Simulation summary

Zn4GaSn [Pmmm]
functional: SG4
density of states within about 0.2 eV of the Fermi level: 0.323 states/eV per atom

Ag₂BInO₄ [I-4]
functional: WC
density of states within about 0.2 eV of the Fermi level: 0.326 states/eV per atom

CdPt₃ [Cmmm], fixed Pt₃In cell
functional: HSEsol+SOC
density of states within about 0.2 eV of the Fermi level: 0.599 states/eV per atom
mean Fermi velocity: 4.767 10⁵ m/s

CuRh₂Zr [Fm-3m], fixed NbRh₂Cu cell
functional: DFT (LDA)
density of states within about 0.2 eV of the Fermi level: 0.847 states/eV per atom
mean Fermi velocity: 2.700 10⁵ m/s

ScYZn₆ [P4/mmm]
functional: revTPSS
density of states within about 0.2 eV of the Fermi level: 0.302 states/eV per atom

PtSi [C2/m]
functional: HSE12s
density of states within about 0.2 eV of the Fermi level: 0.247 states/eV per atom
mean Fermi velocity: 12.54 10⁵ m/s

Al₄V₃ [Immm]
functional: WC
density of states within about 0.2 eV of the Fermi level: 0.795 states/eV per atom

Al₃CuSc₂ [Cm]
functional: HSE12s
density of states within about 0.2 eV of the Fermi level: 0.578 states/eV per atom

Zr2InAl [P4/mmm]
functional: SCAN
density of states within about 0.2 eV of the Fermi level: 0.608 states/eV per atom
mean Fermi velocity: 4.383 10⁵ m/s

Sr2IrCuN2 [Pmmm]
functional: hybrid DFT (HSE06)
density of states within about 0.2 eV of the Fermi level: 0.113 states/eV per atom
shear modulus (Hill average): 51.27 GPa
Young's modulus (Hill average): 131.7 GPa
Poisson's ratio (Hill average): 0.284
longitudinal speed of sound in a polycrystal: 4.919 km/s
transverse speed of sound in a polycrystal: 2.700 km/s

CaGa₃Pd₂ [P6/mmm]
functional: HSE03
density of states within about 0.2 eV of the Fermi level: 0.422 states/eV per atom

AsCuNi [P4/nmm], fixed NiZnAs cell
functional: hybrid DFT (HSE06)
density of states within about 0.2 eV of the Fermi level: 0.514 states/eV per atom

MnRuBi4 [P2/m]
functional: DFT (r2SCAN)
remark: not the ground state
density of states within about 0.2 eV of the Fermi level: 0.455 states/eV per atom
spin polarisation near the Fermi level: 12.90 %
largest spin moment on one atom: 4.092 μB

CoIrW₂ [P4/mmm]
functional: BEEF-vdW
density of states within about 0.2 eV of the Fermi level: 0.626 states/eV per atom
mean Fermi velocity: 4.874 10⁵ m/s
Drude plasma energy (mean over directions): 6.013 eV
Drude plasma energy (in the basal plane): 6.465 eV
Drude plasma energy (along c): 4.989 eV
resistivity times mean free path, ρλ (mean over directions): 8.579 10⁻¹⁶ Ω m²

CGe₂Si₄Sn [Pm], (001) biaxial strain, ε = -1%
functional: DFT (r2SCAN)
density of states within about 0.2 eV of the Fermi level: 0.111 states/eV per atom
energy relative to the unstrained cell: 2.528 meV/atom
mean in-plane stress, positive in tension: -1.999 GPa

Hf2PdSi2 [Immm]
functional: r2SCAN+SOC
density of states within about 0.2 eV of the Fermi level: 0.493 states/eV per atom

NbAuAl [P63/mmc]
functional: MS2
density of states within about 0.2 eV of the Fermi level: 0.653 states/eV per atom

InRhRuTi [F-43m]
functional: revTPSS
density of states within about 0.2 eV of the Fermi level: 0.145 states/eV per atom

BaMnGe [P4/nmm], -3% biaxial strain in the (100) plane, other dimensions held
functional: DFT (LDA)
density of states within about 0.2 eV of the Fermi level: 1.263 states/eV per atom
spin polarisation near the Fermi level: -36.21 %
largest spin moment on one atom: 3.008 μB
experiment: unstrained BaMnGe (P4/nmm): ordered moment = 3.7 μB (for Mn, by neutron diffraction)

MgOSc₂ [R3m]
functional: hybrid DFT (HSE06)
density of states within about 0.2 eV of the Fermi level: 0.599 states/eV per atom
mean Fermi velocity: 3.486 10⁵ m/s

AgMgSr₂ [P4/mmm], fixed Sr₂AgZn cell
functional: DFT (LDA)
density of states within about 0.2 eV of the Fermi level: 0.888 states/eV per atom

CY₂ electride [R-3m]
functional: rev-vdW-DF2
density of states within about 0.2 eV of the Fermi level: 0.908 states/eV per atom
mean Fermi velocity: 2.204 10⁵ m/s

Zr3Ir2In3 [P-62m]
functional: hybrid DFT (HSE06)
density of states within about 0.2 eV of the Fermi level: 0.285 states/eV per atom

CuSi [Immm], P = 2.5 GPa
functional: hybrid DFT (HSE06)
density of states within about 0.2 eV of the Fermi level: 0.192 states/eV per atom
mean Fermi velocity: 10.03 10⁵ m/s